Zr2Ge2PCl (P4mm) by PBE -> ΔEf -0.87 eV atom⁻¹
orthorhombic CuAgS (Cmcm), (001) biaxial strain, ε∥ = +3%, ε⊥ = 0 by PBEsol (remark: doubtful: it relaxed to a cell whose proportions differ from the given one's by over 8%; without LO-TO splitting) -> highest-frequency Γ mode without LO–TO splitting 289 cm^-1
rhombohedral Rb2O (R-3m), same cell size and shape as Cs2O by PBE -> computed energy gap 0.00 eV
hexagonal GaScO3 (P63/mmc), (0001) plane strained biaxially by +2% by r2SCANh -> computed energy gap 4.32 eV
monoclinic GaCuMg4O6 (P2/m), at 8 GPa by PBEsol (remark: doubtful) -> directional harmonic mean hole mass ⟨1/mh*⟩⁻¹ 3.236 mₑ
cubic Pd (Fd-3m) by PET-OMat-S (machine-learned potential) -> polycrystalline longitudinal elastic wave velocity vl 4.570 km s⁻¹, polycrystalline shear wave velocity 2.302 km s⁻¹, elastic-constant Debye temperature TD 303.9 K [experiment: Pd (Fm-3m): Debye temperature 283 K (calorimetric, low-temperature specific heat); Pd (fcc, Fm-3m): longitudinal speed of sound 4540 m/s (293 K), transverse speed of sound 1.9 km/s]
monoclinic CuCdMg4O6 (P2/m) by LDA -> magnetization M 0.08 Bohr magnetons per atom
rhombohedral Ga2InScO6 (R3) by HSE06 -> computed energy gap 4.20 eV
rhombohedral Co7Mo3W3 (R3m) by MACE-MPA-0 (machine-learned potential) (remark: without LO-TO splitting) -> highest-frequency Γ mode without LO–TO splitting 299 cm^-1
monoclinic AuCoC2Se2 (Pc), (001) plane strained biaxially by -0.5% by PBE -> largest C–ligand distance in the first coordination shell 2.218 Å, ε⊥ (normal to the (001) plane) 0.216 %
TlI, ultrathin sheet by r2SCAN+rVV10 -> E_vac − E_CBM 2.26 eV
orthorhombic ZnMgO2 (Pmc21), uniaxially strained by +1.6% along [100] by PBEsol -> largest O–ligand distance in the first coordination shell 1.990 Å, avg. transverse strain εT -0.610 %
monoclinic GeSi2N4 (Pm), uniaxially strained by +2% along [010] by GFN1-xTB (tight binding) -> strain energy per atom 4.245 meV/atom, σ_uniaxial (tensile > 0) 5.762 GPa
tetragonal InAgNa2P2 (P-4m2) by PBE -> lowest Γ-point phonon frequency excluding acoustic modes (imaginary reported as negative) 41.07 cm^-1
monoclinic Co3Fe (C2/m) by PET-OMat-S (machine-learned potential) (remark: without LO-TO splitting) -> highest-frequency Γ mode without LO–TO splitting 275 cm^-1
wurtzite GaAs by HSE06 -> computed direct gap Eg,dir 1.170 eV [experiment: GaAs (F-43m): band gap 1.37 eV (surface-barrier photoresponse)]
cubic Gd2CaO4 (Fd-3m) by PBE+U -> a-axis length 9.806 Å
rhombohedral CdK4P2 (R-3m), uniaxially strained by +0.8% along [11-20] by SevenNet-l3i5 (machine-learned potential) -> atomic volume 36.7 A^3/atom
orthorhombic In3Pt3BC (Amm2) by PET-OMat-S (machine-learned potential) -> lowest Γ-point phonon frequency excluding acoustic modes (imaginary reported as negative) -26.40 cm^-1
trigonal CdS (P3m1), (0001) plane strained biaxially by +3% by Stillinger-Weber (force field) -> atomic volume 26.0 A^3/atom [experiment: unstrained CdS (F-43m): volume 24.81 Å³/atom (diffraction)]
ZrSnS4, sheet by PBE -> ΔEf -0.92 eV atom⁻¹
tetragonal Zr2ScC3 (I4/mmm) by CHGNet 0.3.0 (machine-learned potential) -> atomic volume 13.1 A^3/atom
hexagonal Sn3CuAu2 (P63/mmc) by rev-vdW-DF2 -> DOS within ~0.4 eV of EF 0.344 states/eV per atom
ZnGeSe2, ultrathin sheet, same cell size and shape as CdGeSe2 by LDA -> computed direct gap Eg,dir 1.073 eV
wurtzite SiGe (P63mc) by PBEsol -> Hill shear modulus 55.95 GPa, Hill-averaged Young's modulus 136.7 GPa, relative energy vs. the P3m1 polymorph 10.78 meV/atom
trigonal Ta2CN (P3m1), (0001) plane strained biaxially by -2% by r2SCAN+D3(BJ)-ATM -> atomic volume 13.1 A^3/atom
monoclinic SiGe5Sb8 (Pm) by PET-MAD-S 1.6 (machine-learned potential) (remark: without LO-TO splitting) -> highest-frequency Γ mode without LO–TO splitting 343 cm^-1
GaAlPSb (R3m) by PBEsol -> directional harmonic mean hole mass ⟨1/mh*⟩⁻¹ 0.144 mₑ
BeGeP2 (I-42d), +3% uniaxial strain along [001] by PET-OMat-S (machine-learned potential) -> atomic volume 18.0 A^3/atom
orthorhombic SnSiO4 (Cmmm), uniaxially strained by -1% along [001] by PBE -> low-frequency dielectric constant 13.5
tetragonal IrNdGe3 (I4mm) by PBEsol -> atomic volume 19.1 A^3/atom
monoclinic InS (C2/m), (001) plane strained biaxially by -0.5% by PBE+D3(BJ) -> computed energy gap 0.83 eV [experiment: unstrained InS (orthorhombic, Pnnm): band gap 1.9 eV]